First-principles data

CdTe$_{2}$Zn in P3m1, no. 156, +1.6% [1$\bar{1}$00] uniaxial strain; DFT-PBEsol; calculated E$_{g}$ (direct) 0.659 eV
gallium mononitride (GaN), -1% [1$\bar{1}$00] uniaxial strain; DFT-PBEsol; calculated VBM–CBM gap 1.6 eV; vs measured: unstrained GaN (P63mc): band gap 3.45 eV (298 K, direct)
CaHgMg$_{2}$O$_{4}$ in R3m, no. 160, at a pressure of 20 GPa; PBE+D3(BJ); atomic volume 10 Å³ per atom
Ni$_{2}$Sn in P6$_{3}$/mmc, no. 194, at a pressure of 10 GPa; MACE-MPA-0 (machine-learned potential); atomic volume 13 Å³ per atom
Al$_{3}$GaSb$_{4}$ in Pmm2, no. 25, at a pressure of 4 GPa; DFT (LDA); atomic volume 22 Å³ per atom
Re$_{7}$Ti in P2/m, no. 10; PW91; calculated VBM–CBM gap 0.0 eV
orthorhombic ruthenium diboride; DFT-PBEsol (remark: doubtful: it includes the strain energy of another functional's geometry); E$_{f}$ -0.3 eV per atom
Ba3Ti2SnO9 in Cmmm, +1.12% shear strain between [010] and [100]; DFT-r2SCAN (remark: doubtful); conduction-band effective mass 1.57 m₀
La2O2Se in P-3m1, +1% biaxial strain in the (10-10) plane; DFT-r2SCAN; calculated VBM–CBM gap 2.7 eV
ZrN in P63/mmc, -1.5% biaxial strain in the (11-20) plane; DFT-r2SCAN; ε$_{zz}$ (z normal to the (11$\bar{2}$0) plane) 0.854 %
CsKO in F-43m, +1.6% biaxial strain in the (111) plane, other dimensions held; DFT (LDA); strain energy 2.087 meV per atom; mean in-plane stress (negative in compression) 0.976 GPa
Cd$_{3}$S$_{3}$Se$_{2}$Zn$_{2}$ in Cm, no. 8, +0.75% [001] uniaxial strain; DFT-PBEsol; hole effective mass (harmonic mean over directions) 0.248 m₀; strain energy 0.275 meV per atom; applied uniaxial stress (σ > 0 for tension) 0.611 GPa
Sn3GeSi2N8 in Pm; optB88-vdW; calculated VBM–CBM gap 1.2 eV
GePt$_{4}$Si$_{3}$ in R3m, no. 160; DFT-PBEsol; atomic volume 15 Å³ per atom
AgAl$_{2}$Cu$_{2}$ in R3m, no. 160; EAM (force field); stiffness matrix element C44 31.18 GPa; ν$_{H}$ 0.361; polycrystalline P-wave velocity 4.996 km s⁻¹; speed of sound (shear waves, polycrystal) 2.333 km s⁻¹; elastic Debye temperature θ$_{D}$ 317.1 K
BaHg in Pm$\bar{3}$m, no. 221, -1% biaxial strain parallel to (001); PET-OMat-S (machine-learned potential); atomic volume 37 Å³ per atom
GePt$_{2}$Si in P2$_{1}$/c, no. 14; WC; electronic density of states near the Fermi level (within about 0.4 eV) 0.272 states/eV per atom
YIr2 in Fd-3m, on the lattice of YAl2; DFT-r2SCAN (remark: without LO-TO splitting); highest-frequency Γ mode without LO–TO splitting 150 cm-1
CoNbS4, sheet, +1.5% uniaxial strain along a shortest lattice vector; DFT-PBE; strain energy 1.779 meV per atom; 2D uniaxial stress σ (positive in tension) 1.391 N/m
silver(I) sulfide (Ag$_{2}$S) in Fm$\bar{3}$m, no. 225; DFT-r2SCAN; atomic volume 20 Å³ per atom; vs measured: Ag2S (P21/c): volume 17.97 Å³/atom (diffraction)
FeMnNi$_{6}$ in Fm$\bar{3}$m, no. 225; MEAM (force field); atomic volume 11 Å³ per atom
Ba$_{2}$O$_{6}$TiZr in Amm2, no. 38, (100)-plane biaxial strain: +2%, cell clamped out of plane; HSEsol; calculated VBM–CBM gap 4.4 eV; vs measured: unstrained Ba2O6TiZr (alloy, Pm-3m): band gap 3.3 eV (diffuse reflectance)
CaTlScN2 in R3m; DFT-PBE (remark: doubtful: it includes the strain energy of another functional's geometry); E$_{f}$ -0.8 eV per atom
dicobalt boride (Co$_{2}$B) in I4/mcm, no. 140; DFT-PBE; cell length a 4.949 Å; unit-cell parameter c 4.253 Å; calculated density 8.205 g cm⁻³; average nearest-neighbor distance 2.126 Å; shortest B–X distance (X in the first shell) 2.126 Å; longest B–neighbour distance in the first coordination sphere 2.127 Å; vs measured: a = 5.02, c = 4.22 Å (tetragonal CuAl2-type), density 8100 kg/m³
Pb$_{4}$S$_{5}$Sn in I4/mmm, no. 139, at a pressure of 2 GPa; DFT-PBE; relative change in volume ΔV/V$_{0}$ -3.476 %
Pd$_{3}$Rb$_{2}$Se$_{4}$ in Fddd, no. 70, -0.5% [010] uniaxial strain; DFT-PBEsol; atomic volume 26 Å³ per atom
NaYPd10 in P6/mmm; DFT-PBEsol; electronic density of states near the Fermi level (within about 0.4 eV) 0.823 states/eV per atom
HfZr2CN2 in P3m1, +1.2% uniaxial strain along [0001]; DFT-PBEsol; electronic density of states near the Fermi level (within about 0.2 eV) 0.284 states/eV per atom; strain energy 1.992 meV per atom; applied uniaxial stress (σ > 0 for tension) 4.455 GPa
GaAl2N2As in P21; vdW-DF-cx (remark: doubtful: it includes the strain energy of another functional's geometry); E$_{f}$ -0.8 eV per atom
B$_{3}$GaN$_{2}$P$_{2}$ in Cm, no. 8; revPBE+D3(BJ) (remark: doubtful: it includes the strain energy of another functional's geometry); E$_{f}$ -0.2 eV per atom
Lu2CdS4 in Fd-3m, -1.6% biaxial strain in the (001) plane; DFT-PBE; atomic volume 24 Å³ per atom; vs measured: unstrained Lu2CdS4 (Fd-3m): volume 23.41 Å³/atom (diffraction)
CsF$_{2}$K in P4/mmm, no. 123; PET-MAD-S 1.6 (machine-learned potential) (remark: without LO-TO splitting); highest-frequency Γ mode without LO–TO splitting 214 cm-1